Dy3Ni6Al2 (Im-3m): theory against experiment

Lattice constant a: experiment: 8.918 Å (diffraction) | calculated: DFT-PBE 8.894 Å
Volume: experiment: 16.12 Å³/atom (diffraction) | calculated: DFT-r2SCAN 15.74 Å³/atom; DFT-PBE 15.99 Å³/atom